DFT results

We ran r2SCAN+rVV10 on Ge2P2Se6 (space group Pc) and found that its formation energy is -0.16 eV per atom. We ran DFT (r2SCAN) on SrCaPb2S4 (space group P4mm) and found that its formation energy is -1.55 eV per atom. We ran hybrid DFT (HSE06) on LiAsSe2 (space group No. 9) and found that its formation energy is -0.61 eV per atom. We ran DFT (r2SCAN) on TiVReOs (space group F-43m) and found that its formation energy is -0.55 eV per atom. When SbTeI (C2/m) is measured, the formation enthalpy is -55.9 kJ/mol (at 298 K, by electromotive force measurements). We ran rev-vdW-DF2 on SbTeI (space group P3m1) and found that its formation energy is -0.24 eV per atom. We ran DFT (r2SCAN) on Li4BaSn4Te7 (space group No. 164) and found that its formation energy is -0.80 eV per atom. When BiRhSe (space group No. 198) is calculated with r2SCAN+rVV10, the formation energy is -0.50 eV per atom. We ran r2SCAN+rVV10 on BaAu2(SO4)4 (space group No. 12) and found that its formation energy is -1.40 eV per atom. We ran r2SCAN+rVV10 on K2AlF5 (space group No. 123) and found that its formation energy is -3.55 eV per atom. We ran DFT (r2SCAN) on SrBi3 (space group No. 139) and found that its formation energy is -0.45 eV per atom. We ran DFT (r2SCAN) on Ba2CaHg (space group No. 123) and found that its formation energy is -0.30 eV per atom. When KPd2Si2 (space group I4/mmm) is calculated with DFT (PBE), the formation energy is -0.36 eV per atom.